Simulation summary

PBE+D3(BJ) run on In2TeSe, 2D form, 2L, θ = 0°, Se-over-hollow registry finished: lattice parameter a = 4.163 Å, average nearest-neighbour interatomic distance = 2.747 Å, z_max − z_min of the atomic positions = 13.99 Å, distance between the centres of the two layers = 8.518 Å
DFT-PBE run on Cd2SeSO8 in Amm2, 1 + 1 superlattice finished: volume per atom = 14.5 Å3/atom
r2SCAN+D3(BJ) run on HfZrS2SeTe in Cm, 1 + 1 superlattice finished: DOS near EF (about ±0.4 eV) = 0.150 states/eV per atom
DFT (LDA) run on PbGeSe2Te, 2D form, bilayer, 180° twist, Se on top of Se finished: DOS near EF (about ±0.2 eV) = 0.650 states/eV per atom
DFT (r2SCAN) run on FeI2, sheet, two layers, parallel, I over Fe finished: DOS near EF (about ±0.2 eV) = 0.892 states/eV per atom, spin polarization ratio near the Fermi energy = -100 %, maximum atom-resolved spin moment = 3.504 μB
DFT-PBEsol run on EuTl2 in P63/mmc finished: mass density = 10.89 g/cm3, average nearest-neighbour interatomic distance = 3.100 Å, lattice parameter a = 5.038 Å, c-axis lattice parameter = 7.781 Å, Eu–neighbour distance averaged over the 14 closest atoms = 3.566 Å [observed: a = 5.035, c = 7.964 Å (diffraction)]
MACE-MPA-0 (machine-learned potential) run on rhombohedral InScGaAlO6 in R3, No. 146, superlattice with a 2 + 2 repeat finished: heat of formation = -2.59 eV atom⁻¹
PBE+D3(BJ) run on Bi2Te2S, 2D form, two monolayers in the same orientation, tellurium above tellurium finished: ionization potential = 5.18 eV
DFT-PBEsol run on rhombohedral Zr3CN in R32, No. 155 finished: volume per atom = 14.6 Å3/atom
SevenNet-l3i5 (machine-learned potential) run on orthorhombic TaWMo2As2P2 in Pmm2, No. 25, superlattice with a 2 + 2 repeat finished: heat of formation = -0.49 eV atom⁻¹
rSCAN run on PtSSe, 2D form, bilayer, 180° twist, Se on top of Se (remark: doubtful) finished: ionization potential = 6.21 eV
HSE06@PBE run on Sb2SeTe2, 2D form, parallel bilayer, Te-on-Sb stacking (remark: doubtful) finished: electron affinity (EA) = 4.71 eV